Within DFT-r2SCAN, orthorhombic La$_{3}$Pt$_{2}$Cu$_{2}$Si$_{4}$ (Immm) is found to have a N(E$_{F}$) with SOC of 0.64 per eV per atom and a binding energy per atom relative to free atoms (SOC included) of 5.25 eV/atom.
monoclinic MnMo$_{2}$S$_{4}$ (C2/m) was studied in DFT-r2SCAN, where its first-neighbor distance r(Mo–S) equals 2.37 Å and its first-neighbor distance r(Mn–S) equals 2.52 Å.
monoclinic Ca$_{2}$MgRhO$_{6}$ (C2/m) was studied in DFT-r2SCAN, where its conduction-band effective mass along the bc-plane normal equals 0.59 m_e, its m$_{e}$*[001] equals 1.1 m_e and its electron mass parallel to the b-axis equals 1.1 m_e.
Experiment gives BaTeO3 (P21/m) a smallest direct gap of 3.8 eV (powder, diffuse reflectance) and an optical gap of 3.8 eV (from a Tauc plot for direct transitions, at an unstated temperature, by diffuse reflectance, on a powder). Within DFT-HSE06, monoclinic barium tellurite (P2$_{1}$/m) is found to have a theoretical smallest valence-to-conduction band separation at the same k-point of 3.89 eV, a theoretical band gap with SOC of 3.89 eV and a theoretical smallest direct gap including spin–orbit coupling (SOC) of 3.89 eV.
Experiment gives Mg(OH)2 (P-3m1) a volume of 8.20 Å³/atom (diffraction). brucite (magnesium hydroxide) was studied in r2SCAN+rVV10, where its volume per atom equals 8 Å3/atom.
CaSn(BO3)2 (R-3) was studied in DFT-r2SCAN, where its stiffness coefficient c$_{11}$ equals 283 GPa, its stiffness coefficient c$_{12}$ equals 94.5 GPa, its stiffness coefficient c$_{13}$ equals 81.7 GPa, its stiffness coefficient c$_{33}$ equals 146 GPa, its stiffness coefficient c$_{44}$ equals 53.0 GPa and its stiffness coefficient c$_{14}$ equals 19.9 GPa.
MnNi6Cu5 (P2/m) was studied in DFT-r2SCAN, where its spontaneous magnetization equals 0.55 T and its spin polarization at the Fermi level equals -51 %.
Within DFT-HSE06, orthorhombic CaGaSb (Pnma) is found to have a theoretical band-gap energy of 0.4 eV.